DFT results

GW (G0W0@PBE) gives wurtzite InP (+2% biaxial strain in the (0001) plane) a calculated smallest direct gap of 1.185 eV. Experiment gives InP (P63mc) a band gap of 1.42 eV (nanostructure, 300 K, photoluminescence). PBEsol predicts that L10 PtNi (spins alternating (001) planes) has a volume of 13 Å³ per atom. MACE-MPA-0 (machine-learned potential) gives In2NP (R3m, No. 160) a volume of 21 Å³ per atom. PET-OMAD-S (machine-learned potential) predicts that ordered Cd0.5Zn0.5Se0.5Te0.5 (R3m, No. 160) has a formation energy of -0.3 eV per atom. PBE predicts that ScZr3Al12 (P4mm) has a formation energy of -0.5 eV per atom. GLLB-SC gives NaSbTe2 (R-3m, No. 166) a calculated smallest direct gap of 1.717 eV. Measurements on NaSbTe2 (alloy, Fm-3m) find a band gap of 0.47 eV. rSCAN gives Hf3CN2 (C2/m) (C2/m order with 44% unlike pairs) (remark: doubtful: it includes the strain energy of another functional's geometry) a formation energy of -1.8 eV per atom. PBE predicts that VTaN2 (P-6, No. 174) (+2% biaxial strain in the (0001) plane, other dimensions held) has a calculated band gap of 0.0 eV.